[LDA] BAlAsSb in Cm: volume = 20.5 Å³ per atom
[PBE] SnGe in F-43m: volume = 30.0 Å³ per atom
[r2SCAN] Ba3CaZr4O12 in P-42m: volume = 14.5 Å³ per atom
[PBE+D3(BJ)] SeS₅ in P1: volume = 23.9 Å³ per atom
[r2SCAN] Nb₂VCN₂ in I4/mmm: volume = 10.6 Å³ per atom
[r2SCAN] TiMoSi₄ in F222: volume = 13.7 Å³ per atom
[PBEsol] rock-salt CdO: volume = 13.0 Å³ per atom [expt.: volume = 12.94 Å³/atom (diffraction)]
[PET-OMat-S (machine-learned potential)] HfTa₂NbC₄ in C2/m: volume = 11.6 Å³ per atom